- Sr<sub>4</sub>PdGa<sub>3</sub> intermetallic (Pmm2, No. 25): r2SCAN Bader volume averaged over Sr sites 23.3 Å^3, Bader volume averaged over Pd sites 37.8 Å^3, Bader volume averaged over Ga sites 37.2 Å^3
- CaRh<sub>6</sub>Zn<sub>5</sub> intermetallic (Immm, No. 71): r2SCAN average Ca Bader charge 1.23 e, average Rh Bader charge -0.54 e, average Zn Bader charge 0.40 e
- lithium chromium plutonium sulfide Li<sub>3</sub>Cr<sub>2</sub>PuS<sub>6</sub> (C2/m, No. 12): r2SCAN net magnetization 0.9 μ_B/atom
- zirconium palladium phosphide Zr<sub>5</sub>Pd<sub>9</sub>P<sub>7</sub> (Amm2, No. 38): r2SCAN ε″ (interband, 0.5 eV) 32, ε″ (interband, 0.75 eV) 33, ε″ (interband, 1 eV) 30, ε″ (interband, 1.25 eV) 28, ε″ (interband, 1.5 eV) 25, ε″ (interband, 2 eV) 18
- CaPt2Zn3 (P6/mmm): r2SCAN CIELAB lightness L* 85, a* 1, CIE b* 14, C* (CIELAB color) 14
- lanthanum tungsten nitride LaWN<sub>3</sub> (C2/c, No. 15): r2SCAN shifted to the HSE06 gap direct-transition absorption onset at α = 1 × 10⁴ cm⁻¹ 3.45 eV, computed energy difference ΔE (absorption onset minus band gap) 0.03 eV, direct-transition absorption onset at α = 10 × 10⁴ cm⁻¹ 3.58 eV, direct optical absorption coefficient α at λ = 589 nm 0.00 per μm, maximum theoretical PV efficiency for a 0.5-micrometer-thick absorber (direct absorption only) 1.4 %
- Hf<sub>2</sub>ZrNiCu<sub>2</sub>Ga<sub>3</sub> (Amm2, No. 38): r2SCAN plasma energy ħω_p 2.73 eV, root mean square (RMS) electron velocity on the Fermi surface 3.65 ×10⁵ m/s, product of resistivity and mean free path 25.5 ×10⁻¹⁶ Ω m², minimum unscreened plasma frequency 1.93 eV, highest plasma frequency ω<sub>p</sub> in any direction 3.77 eV, figure of merit ρλ along the optimal transport axis 13.6 ×10⁻¹⁶ Ω m²
- Ca<sub>3</sub>Pd<sub>2</sub>Ga<sub>9</sub> intermetallic (Immm, No. 71): r2SCAN modulus of elasticity in shear 53.5 GPa, Young's modulus of elasticity 130 GPa, Poisson's ratio ν 0.22, mass density 6.19 g/cm^3, bulk modulus (K) 76.9 GPa, universal elastic anisotropy (A<sub>U</sub>) 0.11
- PdCuAg (C2/m): r2SCAN plasma energy ħω_p 6.62 eV, root mean square (RMS) electron velocity on the Fermi surface 9.21 ×10⁵ m/s, product of resistivity and mean free path 10.6 ×10⁻¹⁶ Ω m², minimum unscreened plasma frequency 6.47 eV, highest plasma frequency ω<sub>p</sub> in any direction 6.70 eV, figure of merit ρλ along the optimal transport axis 10.1 ×10⁻¹⁶ Ω m²
- In (Fm-3m, No. 225): r2SCAN bare Drude plasma energy 10.71 eV, first (lowest) plasmon energy 11.11 eV, Q<sub>LSP</sub> (−ε′/ε″) at 633 nm 2.6, solar energy absorption of an opaque layer 10 %, daylight transmission at 10 nm thickness 14 %, interband ε<sub>2</sub> averaged over 800–2500 nm 28; vs experiment: In (I4/mmm): plasma energy 10.9 eV (unrestricted Drude plus two-Lorentz fit)
- Ac2Cu2O5 (C2/m): r2SCAN abs(m<sub>spin</sub>) on Cu (SOC) 0.46 Bohr magnetons
- Hf6MoPt (I4/mmm): r2SCAN resistivity × MFP, worst axis 20.8 ×10⁻¹⁶ Ω m²
- magnesium iridium silicide Mg<sub>2</sub>Ir<sub>2</sub>Si<sub>3</sub> (C2/m, No. 12): r2SCAN width of the hyperbolic region 0.00 eV, interband ε<sub>2</sub> averaged over 800–2500 nm 23
- AgHfTeO<sub>6</sub> (C2/c, No. 15): r2SCAN per-atom electron population of the occupied Ag(4d) states 9.4, Ag 4d-band center vs. VBM (occupied states) -2.68 eV, per-atom electron population of the occupied Hf(5d) states 1.6, Hf 5d-band center vs. VBM (occupied states) -3.60 eV, per-atom electron population of the occupied Te(5s) states 0.7, Te 5s-band center vs. VBM (occupied states) -9.58 eV
- KCe(SO4)2·H2O (P21/c): r2SCAN+U Ce atomic magnetic moment μ(Ce) 0.95 Bohr magnetons
- thallium cerium neptunium selenide Tl<sub>3</sub>Ce<sub>3</sub>NpSe<sub>8</sub> (R-3m, No. 166): HSE06 computed bandgap 1.4 eV
- Na<sub>2</sub>NiIO<sub>6</sub> (C2/m, No. 12): r2SCAN computed band gap with SOC 0.00 eV
- rubidium potassium lead bromide Rb<sub>2</sub>KPbBr<sub>6</sub> (P2<sub>1</sub>/c, No. 14): r2SCAN+rVV10 per-atom electron population of the occupied Rb(4p) states 6.0, Rb 4p-band center vs. VBM (occupied states) -9.59 eV, per-atom electron population of the occupied K(3p) states 6.0, K 3p-band center vs. VBM (occupied states) -12.38 eV, per-atom electron population of the occupied Pb(6s) states 1.7, Pb 6s-band center vs. VBM (occupied states) -7.00 eV
- silver cobalt tin selenide Ag<sub>2</sub>CoSn<sub>3</sub>Se<sub>8</sub> (R-3m, No. 166): r2SCAN plasma energy ħω_p 1.03 eV, root mean square (RMS) electron velocity on the Fermi surface 2.23 ×10⁵ m/s, product of resistivity and mean free path 119 ×10⁻¹⁶ Ω m², minimum unscreened plasma frequency 1.00 eV, highest plasma frequency ω<sub>p</sub> in any direction 1.04 eV, figure of merit ρλ along the optimal transport axis 114 ×10⁻¹⁶ Ω m²
- V5GaSn2 (I4/mcm): r2SCAN net magnetization 0.0 μ_B/atom
- lanthanum scandium aluminum oxide La<sub>7</sub>ScAl<sub>8</sub>O<sub>24</sub> (Pm-3m, No. 221): r2SCAN r²SCAN energy gap without spin-orbit interaction 3.06 eV
- cesium cadmium oxide Cs<sub>2</sub>CdO<sub>2</sub> (C2/m, No. 12): r2SCAN+rVV10 distance to the convex hull 37 meV per atom, cohesive energy (E<sub>coh</sub>) 2.98 eV/atom, mass density 5.19 g/cm^3
- Ag<sub>2</sub>Au<sub>6</sub>Sn intermetallic (C2/m, No. 12): r2SCAN V/N 18 Å3/atom
- LaSc<sub>5</sub>In<sub>4</sub> intermetallic (P4/mmm, No. 123): r2SCAN width of the hyperbolic region 0.00 eV, interband ε<sub>2</sub> averaged over 800–2500 nm 39